Calculated properties

formula, symmetry, system, measured, theory, remark, result
TiVSi, P4/nmm, on the lattice of HfVSi, -, MS-B86bl, -, density of states within about 0.2 eV of the Fermi level 0.598 states/eV per atom
hexagonal CSiZr₂, P6₃/mmc, -, -, MS-PBEl, -, density of states within about 0.2 eV of the Fermi level 0.348 states/eV per atom
hexagonal PbRhSc₃SiY₃, P6̄, -, -, vdW-DF3-opt2, "doubtful: the average over energy may be far from the value at the Fermi level itself, and can even change the other way", density of states within about 0.2 eV of the Fermi level 1.032 states/eV per atom
tetragonal CCaRu, P4/nmm, on the lattice of CaFeC, -, HSE06, -, density of states within about 0.2 eV of the Fermi level 0.432 states/eV per atom
CsCl-type CoSi, Pm3̄m, -3% biaxial strain in the (001) plane, -, r2SCAN, -, density of states within about 0.2 eV of the Fermi level 0.431 states/eV per atom; mean Fermi velocity 3.590 10⁵ m/s; spin polarisation near the Fermi level -47.64 %; largest spin moment on one atom 0.723 μB
tetragonal Ir₂Mg₂TiVZn₂, P4̄m2, -, -, rev-vdW-DF2, -, density of states within about 0.2 eV of the Fermi level 0.725 states/eV per atom
TaSn2S6, R-3, +0.75% shear strain between [11-20] and [0001], -, HSE12s, -, density of states within about 0.2 eV of the Fermi level 0.193 states/eV per atom
Heusler Co₂FeGe, -, "-3% biaxial strain in the (110) plane, other dimensions held", -, r2SCAN, "doubtful: the average over energy may be far from the value at the Fermi level itself, and can even change the other way", density of states within about 0.2 eV of the Fermi level 0.224 states/eV per atom; mean Fermi velocity 7.093 10⁵ m/s; spin polarisation near the Fermi level 26.83 %
rhombohedral BiSb₂Te₄, R3̄m, -, -, LDA, doubtful, density of states within about 0.2 eV of the Fermi level 0.522 states/eV per atom
tetragonal PSeU, P4/nmm, "+2.4% uniaxial strain along [001], other dimensions held", "unstrained PSeU (P4/nmm): ordered moment 1.35 μB (for U, 4 K, neutron powder diffraction)", r2SCAN, -, "density of states within about 0.2 eV of the Fermi level 0.847 states/eV per atom; spin polarisation near the Fermi level 84.98 %; largest spin moment on one atom 2.435 μB; energy relative to the unstrained cell 3.740 meV/atom; uniaxial stress, positive in tension 2.386 GPa"
cubic Co₂PbV, Fm3̄m, -, -, HSE12s, -, density of states within about 0.2 eV of the Fermi level 0.286 states/eV per atom; spin polarisation near the Fermi level 25.12 %; largest spin moment on one atom 2.579 μB
tetragonal AgCuGeTe₄Zn, I4̄, -, -, BEEF-vdW, -, density of states within about 0.2 eV of the Fermi level 0.103 states/eV per atom